DFT results

1. Cs2IrH5 [P4/mmm]: r²SCAN net magnetic moment μ 0.00 Bohr magnetons per atom
2. LiMgP [P4/nmm, no. 129]: LAK mass density 1.85 g/cm3
3. CrAsO4 [Cmcm]: r²SCAN net magnetic moment μ 0.00 Bohr magnetons per atom
4. Pt2Si [Fm-3m]: r²SCAN mass density 15.03 g/cm3, energy relative to the most stable decomposition products 14 meV per atom, cohesive energy (E_coh) 6.10 eV atom⁻¹, total density of states (TDOS) at E_F 0.66 per eV per atom; vs experimental value: Pt2Si (I4/mmm): density 16.268 g/cm³ (X-ray)
5. antimony(III) telluride [Cmcm, no. 63]: rev-vdW-DF2 net magnetic moment μ 0.00 Bohr magnetons per atom
6. Li₂CoO₃ [Fddd, no. 70]: r2SCAN+U E_f -1.68 eV atom⁻¹
7. Na₂SnTeO₆ [P2₁/c, no. 14]: HSE calculated direct band gap 3.00 eV
8. Pt₂CuAl [P4/mmm, no. 123]: r²SCAN average volume per atom 13.8 Å³ per atom
9. RhSiP [Pmn2₁, no. 31]: r²SCAN average volume per atom 15.0 Å³ per atom
10. Sr₂InTaO₆ [I4/m, no. 87]: r²SCAN calculated direct band gap 4.85 eV; vs experimental value: Sr2InTaO6 (P21/c): band gap 3.84 eV (powder, diffuse reflectance)
11. LiCd₂AlS₄ [P4̄2m, no. 111]: HSEsol average volume per atom 21.8 Å³ per atom
12. CuFe₃O₆ [R3, no. 146]: r2SCAN+U incompressibility 210 GPa
13. bismuth chromite [Fd3̄m, no. 227]: r2SCAN+U net magnetic moment μ 0.45 Bohr magnetons per atom; vs experimental value: BiCrO3 (C2/c): saturation moment per atom 0.01 μB (in a saturating field, approximate weak net moment of antiferromagnet, below 120 K)
14. Li₆Co₃I₁₄ [P1̄, no. 2]: r²SCAN largest site-resolved magnetic moment 2.53 μ_B, μ_0M 0.00 T, energy gain of the FM state over the most stable alternative spin configuration -1 meV per magnetic atom
15. Li₂PdO₃ [C2/m, no. 12]: r²SCAN mass density 5.18 g/cm3, energy relative to the most stable decomposition products -82 meV per atom, cohesive energy (E_coh) 4.07 eV atom⁻¹
16. tetragonal CsAuI₃ [I4/mmm, no. 139]: HSE06, on r2SCAN's cells dE_g/dP (HSE06) -394.0 meV per GPa
17. cubic cadmium peroxide [Pa3̄, no. 205]: r²SCAN mass density 6.39 g/cm3, energy relative to the most stable decomposition products 177 meV per atom, cohesive energy (E_coh) 2.92 eV atom⁻¹
18. AgGaGeTe₄ [I4̄, no. 82]: HSE06+D3 net magnetic moment μ 0.00 Bohr magnetons per atom
19. Ca₃NiCrO₆ [R3̄c, no. 167]: r²SCAN average volume per atom 11.4 Å³ per atom
20. Li2MnS3 [C2/m]: r2SCAN+rVV10 mass density 2.92 g/cm3, cohesive energy (E_coh) 3.82 eV atom⁻¹
21. Tc2N [P63/mmc]: r²SCAN mass density 10.43 g/cm3, energy relative to the most stable decomposition products -27 meV per atom, cohesive energy (E_coh) 5.98 eV atom⁻¹, total density of states (TDOS) at E_F 0.46 per eV per atom
22. SrSnF6 [R-3]: r²SCAN calculated band gap 6.71 eV
23. NaFe2O3 [P-3m1]: r²SCAN largest site-resolved magnetic moment 3.59 μ_B, μ_0M 0.00 T, unsigned degree of spin polarisation at E_F 0.0 %, energy gain of the FM state over the most stable alternative spin configuration -14 meV per magnetic atom
24. cesium manganese bromide [P6₃/mmc, no. 194]: r2SCAN+rVV10 net magnetic moment μ 0.00 Bohr magnetons per atom
25. silver copper sulfide [P2₁/m, no. 11]: r²SCAN average volume per atom 16.9 Å³ per atom; vs experimental value: AgCuS (Pmc21): volume 17.58 Å³/atom (13 K, diffraction)
26. LiPa₃Sb₅ [P6₃/mcm, no. 193], spin-paired calculation: r2SCAN+rVV10 mass density 9.78 g/cm3, cohesive energy (E_coh) 4.66 eV atom⁻¹, total density of states (TDOS) at E_F 1.818 per eV per atom
27. Cs₂CuSbBr₆ [Amm2, no. 38]: HSEsol E_f -1.15 eV atom⁻¹
28. BaCr₂F₆ [I4₁22, no. 98]: r2SCAN+U largest site-resolved magnetic moment 3.02 μ_B, μ_0M 0.00 T, energy gain of the FM state over the most stable alternative spin configuration -96 meV per magnetic atom
29. SrMnCl₆ [R3, no. 146]: r2SCAN+U net magnetic moment μ 0.38 Bohr magnetons per atom
30. CaNi₄B [P6/mmm, no. 191]: r²SCAN E_f -0.28 eV atom⁻¹
31. TlSe-type thallium indium ditelluride: GGA-PBEsol calculated direct band gap 0.40 eV
32. ScHfIr₈ [Amm2, no. 38]: PBEsol, fully quasi-harmonic direction-averaged CLTE (PBEsol, full QHA, T = 300 K) 7.1 ×10⁻⁶ K⁻¹